Computed values

At the MACE-MPA-0 (machine-learned potential) level, the (110) surface of Ta3Nb5 (P4/mmm) (4.6 Å film) shows a surface energy of 2.08 J/m2.
According to DFT-r2SCAN, the (11-20) surface of CdHgZnTe3 (P3m1) (6.7 Å film) has a calculated band gap of 1.58 eV.
At the r2SCAN+SOC level, the BaPd2Au(10-10) surface (#166) (8.0 Å thick film) shows a work function of 3.64 eV.
At the HISS level, a nanosheet of In2Ga4Te5Se (#8) (2L) shows a calculated band gap of 2.16 eV.
At the DFT-r2SCAN level, the MnP-type IrSi(110) surface (#62) (9.8 Å thick film) shows a surface energy of 2.23 J/m2.
At the HISS level, the ordered PbSe0.5Te0.5(100) surface (#31) (11.4 Å thick film) shows a calculated band gap of 1.06 eV. Experiment gives bulk PbSe0.5Te0.5 (alloy, Fm-3m) a band gap of 0.3 eV (300 K, optical gap).
According to DFT-r2SCAN, the Ti6Ga2C(111) surface (#225) (14.0 Å thick film) has a density of states within about 0.2 eV of the Fermi level of 0.784 states/eV per atom and a largest spin moment on one atom of 0.846 μB.
At the DFT-r2SCAN level, neutral Pd on the Pt site (site 5 of 5) in RuPt14Pd (#123) (32-atom supercell) shows a mean outward shift of the defect site's first shell of neighbours of -0.002 Å and a largest shift of a host atom of 0.011 Å.